Compound  Symmetry  experiment  Method  V/N [A^3/atom]
ordered MoBr$_{3.5}$Cl$_{0.5}$  Cm  -  rVV10  27.1
Co$_2$Ni$_2$Pd$_2$Si$_3$  Amm2  -  SOGGA  11.7
Al$_2$OS$_5$Si$_2$  Cm  -  BEEF-vdW  17.9
N$_3$Sr$_3$Ta  Cmcm  -  PBEsol  19.7
zinc-blende CdSe  F-43m  CdSe (P63mc): volume 28.05 Å³/atom (diffraction)  r²SCAN+D3(BJ)-ATM  28.5
MgCd2Zn2S5  Cm  -  r²SCAN+D4  22.1
Ge$_5$Se$_3$SnTe$_3$  Cm  -  PBEsol  24.7
Cs2LiIrBr6  P-3m1  -  r2SCAN  32.0
NaSi$_6$  Cmcm  -  PBEsol  18.8
Hf$_2$Pt$_2$Se$_{10}$Zr  Cm  -  r²SCAN+D3(BJ)  24.2
Mg4Au2Sn  R-3m  -  PET-MAD-S 1.6 (machine-learned potential)  20.7
L12 MnPt$_3$  Pm-3m  volume 14.83 Å³/atom (diffraction)  SevenNet-l3i5 (machine-learned potential)  15.2
L10 CoPt  -  volume 13.34 Å³/atom (diffraction)  OFR2  13.0
Se$_6$TiZr$_2$  P-31m  -  HSE06+D3  24.7
Bi$_2$PSn$_4$  R-3m  -  PBEsol  27.8
MoPt2Ge3  Pmc21  -  PET-MAD-S 1.6 (machine-learned potential)  16.0